At the DFT (PBEsol) level, NiCoV$_2$Si$_8$ (R3m) (+1% biaxial strain in the (0001) plane) shows a DOS near E$_F$ (about ±0.4 eV) of 0.469 states/eV per atom.
According to DFT (PBEsol), HfVTi2O8 (Cmmm) (+1.6% uniaxial strain along [100]) has a d$_{max}$ from O to its first coordination shell of 2.067 Å and an average strain perpendicular to the loading direction of -0.231 %.
According to PET-OMAD-S (machine-learned potential), ReCrS$_6$ (P4/m) (at 20 GPa) has an atomic volume of 16.7 A^3/atom.
According to PET-OMat-S (machine-learned potential), TiPdPt$_2$Si$_4$ (Pm) has a bulk elastic modulus of 147 GPa.
According to r2SCAN meta-GGA, AlInCu$_2$O$_4$ (P-3m1) has a formation energy per atom of -1.73 eV per atom.
At the PBEsol+D3(BJ) level, wurtzite GaP shows a calculated E$_g$^dir of 1.338 eV. In the lab, GaP (wurtzite, P63mc) shows a band gap of 2.13 eV (nanostructure, 4 K).
At the DFT (PBEsol) level, WC-type NbN (+2% biaxial strain in the (0001) plane) shows a DOS near E$_F$ (about ±0.2 eV) of 0.135 states/eV per atom, a strain energy E$_s$ of 19.39 meV/atom and a mean biaxial stress (tension positive) of 14.28 GPa.
At the DFT (PBEsol) level, Co$_2$IrTa (P4/mmm) shows an elastic tensor component C$_{13}$ of 204.3 GPa, an elastic tensor component C$_{33}$ of 441.9 GPa, an elastic tensor component C$_{44}$ of 206.9 GPa, an intraband plasma frequency ω$_p$ (isotropic average) of 4.530 eV, a bare in-plane plasma frequency ω$_p$,ab of 4.321 eV and a Drude plasma frequency for light polarized along c of 4.922 eV.
At the DFT (PBE) level, Ga (Cmce) shows a cell parameter a of 4.627 Å, a b of 7.759 Å, a lattice parameter c of 4.576 Å, a D$_{calc}$ of 5.639 g/cm^3, a mean nearest-neighbor separation of 2.541 Å and a minimum distance from Ga to its nearest neighbors of 2.541 Å. In experiments on it, a = 4.52 Å (A11, 293 K, on the paper's own axes) and the density is 5.91 g/cm³ (complex, 298 K).
At the r2SCAN+D3(BJ) level, Mg$_2$PI (R3m) (remark: doubtful) shows a hole effective mass (harmonic mean over directions) of 0.505 mₑ.
At the PET-OMat-S (machine-learned potential) level, MgSiN2 (R3m) shows a formation energy per atom of -0.88 eV per atom.
At the r2SCAN meta-GGA level, B2 CdSc (Pm-3m) shows a bulk elastic modulus of 74 GPa.
According to RPBE, AgNiMn$_2$Sb$_2$ (R3m) has a DOS near E$_F$ (about ±0.2 eV) of 0.296 states/eV per atom, an electron spin polarization in an energy window around E$_F$ of 20.73 % and a maximum atom-resolved spin moment of 4.031 μ_B.
At the BLYP level, Al$_4$As$_3$Sb (Cm) (+4.5% biaxial strain in the (010) plane) shows an effective mass of electrons of 0.07 mₑ.
At the DFT (PBEsol) level, Sn$_4$WTi (Fdd2) (+3% biaxial strain in the (001) plane) shows a cell parameter a of 5.709 Å, a b of 9.842 Å, a lattice parameter c of 18.48 Å, a D$_{calc}$ of 9.039 g/cm^3, a mean nearest-neighbor separation of 2.841 Å and a minimum distance from W to its nearest neighbors of 2.811 Å.
At the SevenNet-0 (machine-learned potential) level, cubic BiLi$_3$ shows an atomic volume of 18.8 A^3/atom.
At the DFT-LDA level, Re$_4$S$_5$SeTe$_2$ (P3m1) (at 2 GPa) shows a magnetic moment per atom of 0.00 Bohr magnetons per atom.
At the PBE+D3 level, GaAlO$_3$ (R3c) (+1% biaxial strain in the (11-20) plane) shows an atomic volume of 9.4 A^3/atom.
According to DFT (PBEsol), GaB$_2$N$_3$ (Imm2) (+0.8% biaxial strain in the (001) plane) has a cell parameter a of 2.746 Å, a b of 8.298 Å, a lattice parameter c of 3.942 Å, a D$_{calc}$ of 4.932 g/cm^3, a mean nearest-neighbor separation of 1.626 Å and a minimum distance from N to its nearest neighbors of 1.570 Å.
According to PBE+U, NiRb$_2$P$_2$O$_7$ (Cm) has a formation energy per atom of -2.43 eV per atom.
According to DFT (PBE), Zn$_2$CdMgTe$_4$ (Pm) (-2.25% biaxial strain in the (001) plane) has a hole effective mass (harmonic mean over directions) of 0.234 mₑ, a strain energy E$_s$ of 7.385 meV/atom and a mean biaxial stress (tension positive) of -1.582 GPa.
At the r2SCAN meta-GGA level, AlTc$_2$ (I4/mmm) (-2.25% uniaxial strain along [001], other dimensions held) shows a DOS near E$_F$ (about ±0.2 eV) of 0.517 states/eV per atom, a Fermi velocity averaged over the Fermi surface of 4.601 10⁵ m/s, a strain energy E$_s$ of 8.036 meV/atom and a uniaxial normal stress (compression negative) of -7.701 GPa.
At the r2SCAN meta-GGA level, Ni$_4$YBa$_2$O$_8$ (Cmmm) shows a magnetic moment per atom of 0.26 Bohr magnetons per atom.
According to PET-OMAD-S+D3(BJ) (machine-learned potential), In$_6$PAs$_4$Sb (Pm) (+2% biaxial strain in the (001) plane) has an atomic volume of 28.6 A^3/atom.